formula, space group, case, method, remark, result, measured
Ba-Au-Ag compound Ba4AuAg2, C2/m, -, DFT-PBEsol, -, Debye temperature from elastic constants 129.2 K, -
magnesium titanium oxide MgTi2O4, Cmcm, -, SevenNet-l3i5 (machine-learned potential), -, average volume per atom 10.0 Å3/atom, -
BiCsKLaSe4, P2/m, -, LAK, -, average volume per atom 35.1 Å3/atom, -
AgIn3IrPtY3, P3, -, BEEF-vdW, -, DOS within ~0.4 eV of EF 0.555 states/eV per atom, -
AsIn7N3P3, Cm, -, DFT (LDA), doubtful: it includes the strain energy of another functional's geometry, enthalpy of formation -0.09 eV atom⁻¹, -
La3N2S, P-3m1, -, SevenNet-0 (machine-learned potential), -, "elastic stiffness c44 36.04 GPa; Poisson's ratio (Hill) 0.356; longitudinal sound velocity vl (polycrystalline) 4.750 km s⁻¹; speed of sound (shear waves, polycrystal) 2.244 km s⁻¹; Debye temperature from elastic constants 273.1 K", -
magnesium bismuth telluride MgBi2Te4, R-3m, -, r²SCAN+D3(BJ), -, theoretical maximum gap around the Fermi energy 1.040 eV; theoretical highest occupied to lowest unoccupied eigenvalue gap 1.040 eV, -
niobium nickel arsenide NbNiAs, -, "(100) slab, thickness ≈ 9 Å", HISS+SOC, -, theoretical band gap 0.00 eV, -
Ga3InS2Te2, Pm, -, PET-OMAD-S+D3(BJ) (machine-learned potential), -, average volume per atom 25.1 Å3/atom, -
CoPt5, P-62m, "Al substituting for Pt (next to 2 Co and 10 Pt), 1 in 30", PBEsol+DMFT, -, maximum long-time d-shell magnetic moment in the paramagnetic phase 1.705 μ_B; highest instantaneous on-site magnetic moment of the d electrons 1.964 μ_B, -
iridium palladium arsenide IrPd3As8, R-3, "(0001) surface plane, film thickness 6.9 Å", DFT-r2SCAN, -, theoretical band gap 0.00 eV, -
triclinic double perovskite MgMoO6Sr2, -, "H atom occupying an O lattice site (H(O)) (site 1 of 3), substitution level 1/24", DFT-r2SCAN, "doubtful: the moment doesn't fit the electron count, so bands are partly filled on this k-mesh", theoretical maximum gap around the Fermi energy 2.526 eV; theoretical highest occupied to lowest unoccupied eigenvalue gap 0.000 eV, "undoped MgMoO6Sr2 (P-1): optical gap = 2.7 eV (at room temperature, from the onset of optical absorption)"